Calculated properties

[PBE] MoTe2, nanosheet: lattice constant a = 3.441 Å, b lattice parameter = 6.373 Å, average nearest-neighbour interatomic distance = 2.740 Å, thickness excluding van der Waals radii = 4.125 Å
[PBE] hexagonal La2O2S: lattice constant a = 4.063 Å, unit-cell parameter c = 6.962 Å, ρ = 5.703 g/cc, average nearest-neighbour interatomic distance = 2.549 Å, minimum first-shell distance around S = 3.051 Å, maximum distance from S to its first-shell neighbors = 3.051 Å; vs experiment: a = 4.051, c = 6.943 Å (hexagonal), density = 5.81 g/cm³ (hexagonal)
[r2SCAN] TiHfN in Pmn21, No. 31, +0.8% uniaxial strain parallel to [010]: lattice constant a = 3.134 Å, b lattice parameter = 5.228 Å, unit-cell parameter c = 5.065 Å, ρ = 9.619 g/cc, average nearest-neighbour interatomic distance = 2.138 Å, minimum first-shell distance around N = 2.097 Å
[PBE] LuNi3Si7 in R-3c: lattice constant a = 7.468 Å, unit-cell parameter c = 18.82 Å
[r²SCAN+D3(BJ)] Bi3SbTe6 in Pm, No. 6, +1.2% uniaxial strain parallel to [100]: lattice constant a = 7.656 Å, b lattice parameter = 4.351 Å, unit-cell parameter c = 10.72 Å, ρ = 7.265 g/cc, average nearest-neighbour interatomic distance = 3.063 Å, minimum first-shell distance around Sb = 2.965 Å
[r2SCAN] Ti3V2Ge3 in P63/mcm: lattice constant a = 7.430 Å, unit-cell parameter c = 5.032 Å, ρ = 6.397 g/cc, average nearest-neighbour interatomic distance = 2.552 Å, minimum first-shell distance around V = 2.516 Å, maximum distance from V to its first-shell neighbors = 2.609 Å
[rev-vdW-DF2] hexagonal BN, +3% (0001) biaxial strain: lattice constant a = 2.588 Å, unit-cell parameter c = 6.598 Å, ρ = 2.154 g/cc, average nearest-neighbour interatomic distance = 1.494 Å, minimum first-shell distance around B = 1.494 Å, maximum distance from B to its first-shell neighbors = 1.494 Å; vs experiment: unstrained BN (P63/mmc): a = 2.504, c = 6.66 Å; unstrained BN (hexagonal, P63/mmc): density = 2.26 g/cm³
[PBE+D3(BJ)] Hf2Zr2S3Se5 in P3m1, +3% biaxial strain in the (0001) plane: lattice constant a = 3.795 Å, unit-cell parameter c = 23.46 Å, ρ = 5.848 g/cc, average nearest-neighbour interatomic distance = 2.634 Å, minimum first-shell distance around S = 2.564 Å, maximum distance from S to its first-shell neighbors = 2.574 Å
[PBEsol] YMo4N5 in P4/mmm, -1.5% uniaxial strain along [001]: lattice constant a = 7.366 Å, unit-cell parameter c = 3.224 Å, ρ = 5.152 g/cc, average nearest-neighbour interatomic distance = 1.926 Å, minimum first-shell distance around Mo = 1.876 Å, maximum distance from Mo to its first-shell neighbors = 1.941 Å
[r2SCAN] ScSbO4 in I-4, No. 82: lattice constant a = 6.054 Å, unit-cell parameter c = 8.701 Å, ρ = 2.403 g/cc, average nearest-neighbour interatomic distance = 1.876 Å
[PBEsol] GaInScN3 in Cm, No. 8: lattice constant a = 12.23 Å, b lattice parameter = 3.392 Å, unit-cell parameter c = 8.072 Å, ρ = 5.536 g/cc, average nearest-neighbour interatomic distance = 2.026 Å, conventional unit cell angle β = 103.5 deg
[PBEsol] ordered Ga0.5Al0.5N in R3m, No. 160: lattice constant a = 3.138 Å, unit-cell parameter c = 15.37 Å, ρ = 4.741 g/cc, average nearest-neighbour interatomic distance = 1.905 Å
[PBE+D3(BJ)] CrMoS4 in P-6m2, No. 187, +2.4% (0001) biaxial strain: lattice constant a = 3.161 Å, unit-cell parameter c = 11.87 Å, ρ = 4.466 g/cc, average nearest-neighbour interatomic distance = 2.360 Å, minimum first-shell distance around Mo = 2.402 Å, maximum distance from Mo to its first-shell neighbors = 2.402 Å
[PBE] Ag3LiCl4 in C2/m, No. 12, +1.5% (001) biaxial strain: lattice constant a = 13.15 Å, b lattice parameter = 3.930 Å, unit-cell parameter c = 6.677 Å, ρ = 4.620 g/cc, average nearest-neighbour interatomic distance = 2.703 Å, minimum first-shell distance around Li = 2.649 Å
[PBEsol] ordered Al0.5In1.5NAs in Pm, No. 6, -0.75% uniaxial strain parallel to [100]: lattice constant a = 5.132 Å, b lattice parameter = 3.659 Å, unit-cell parameter c = 8.034 Å, ρ = 6.048 g/cc, average nearest-neighbour interatomic distance = 2.184 Å, minimum first-shell distance around Al = 1.879 Å
[PBE] V6SiAs in Pm-3, No. 200: lattice constant a = 4.718 Å, ρ = 6.462 g/cc, average nearest-neighbour interatomic distance = 2.388 Å
[PBEsol] Mg6As3Bi in R-3m: lattice constant a = 9.150 Å, unit-cell parameter c = 10.29 Å, ρ = 3.869 g/cc, average nearest-neighbour interatomic distance = 2.680 Å, minimum first-shell distance around Bi = 2.914 Å, maximum distance from Bi to its first-shell neighbors = 2.914 Å
[PBE] ScBN2 in Cm, No. 8, +1% (001) biaxial strain: lattice constant a = 15.04 Å, b lattice parameter = 2.906 Å, unit-cell parameter c = 5.756 Å, ρ = 3.513 g/cc, average nearest-neighbour interatomic distance = 1.714 Å, minimum first-shell distance around B = 1.423 Å
[PBE+U] PbNi5Gd in P63/mmc, No. 194: lattice constant a = 4.942 Å, unit-cell parameter c = 19.78 Å
[LDA] Pt2CuAl in P4/mmm: lattice constant a = 3.910 Å, unit-cell parameter c = 3.469 Å, ρ = 15.05 g/cc, average nearest-neighbour interatomic distance = 2.614 Å, minimum first-shell distance around Al = 2.614 Å, maximum distance from Al to its first-shell neighbors = 2.765 Å
[r2SCAN] monoclinic Na2CO3, +2% (010) biaxial strain: lattice constant a = 8.973 Å, b lattice parameter = 5.222 Å, unit-cell parameter c = 6.045 Å, ρ = 2.554 g/cc, average nearest-neighbour interatomic distance = 1.673 Å, minimum first-shell distance around Na = 2.289 Å; vs experiment: Na2CO3 (C2/m): a = 8.905, b = 5.237, c = 6.045 Å (on the paper's own axes); unstrained Na2CO3 (C2/m): density = 2.532 g/cm³ (at STP)
[PBE] InGa4AlN6 in P3m1: lattice constant a = 3.257 Å, unit-cell parameter c = 16.00 Å, ρ = 5.700 g/cc, average nearest-neighbour interatomic distance = 1.965 Å
[PBEsol] TaBiCa2O6 in P21/c, No. 14, under 8 GPa pressure: lattice constant a = 8.411 Å, b lattice parameter = 5.341 Å, unit-cell parameter c = 5.756 Å, ρ = 7.271 g/cc, average nearest-neighbour interatomic distance = 2.075 Å, minimum first-shell distance around Bi = 2.205 Å
[PBE] GeSi2O6 in C222, No. 21: lattice constant a = 5.168 Å, b lattice parameter = 9.105 Å, unit-cell parameter c = 5.697 Å, ρ = 2.785 g/cc, average nearest-neighbour interatomic distance = 1.638 Å
[PBEsol] Ni6Ca2P5 in I4/mmm, No. 139, under 4 GPa pressure: lattice constant a = 3.790 Å, unit-cell parameter c = 23.41 Å, ρ = 5.797 g/cc, average nearest-neighbour interatomic distance = 2.335 Å, minimum first-shell distance around Ni = 2.223 Å, maximum distance from Ni to its first-shell neighbors = 2.680 Å
[PBEsol] Sn2Ag3Ni3 in P4mm, No. 99: lattice constant a = 4.015 Å, unit-cell parameter c = 7.555 Å, ρ = 10.05 g/cc, average nearest-neighbour interatomic distance = 2.646 Å, minimum first-shell distance around Ni = 2.540 Å, maximum distance from Ni to its first-shell neighbors = 3.201 Å
[PBEsol] ordered Hf0.25Zr0.25Ti0.5N in Pmm2, No. 25: lattice constant a = 3.037 Å, b lattice parameter = 5.241 Å, unit-cell parameter c = 5.262 Å, ρ = 8.358 g/cc, average nearest-neighbour interatomic distance = 2.166 Å
[PBE+D3(BJ)] SnTaSe4 in P2/m, No. 10: lattice constant a = 5.908 Å, b lattice parameter = 3.630 Å, unit-cell parameter c = 6.774 Å, ρ = 7.038 g/cc, average nearest-neighbour interatomic distance = 2.619 Å, conventional unit cell angle β = 91.28 deg
[PBEsol] CoHgPt2O4 in P2/m, No. 10: lattice constant a = 5.822 Å, b lattice parameter = 2.806 Å, unit-cell parameter c = 6.365 Å, ρ = 12.17 g/cc, average nearest-neighbour interatomic distance = 1.936 Å, conventional unit cell angle β = 110.6 deg
[PBEsol] Ti in Fm-3m: lattice constant a = 4.051 Å, ρ = 4.781 g/cc, average nearest-neighbour interatomic distance = 2.865 Å; vs experiment: Ti (fcc, Fm-3m): a = 4.02 Å (film, nanostructure, nanocrystalline, initial growth stage, ion-beam sputtered); Ti (hexagonal, P63/mmc): density = 4508 kg/m³
[PBE] ordered Hg0.8Zn0.2Te in I-4m2, No. 119: lattice constant a = 4.641 Å, unit-cell parameter c = 32.80 Å, ρ = 7.078 g/cc, average nearest-neighbour interatomic distance = 2.827 Å
[PBEsol] ordered In0.2Ga0.8Sb in I-4m2, No. 119: lattice constant a = 4.383 Å, unit-cell parameter c = 30.93 Å, ρ = 5.602 g/cc, average nearest-neighbour interatomic distance = 2.669 Å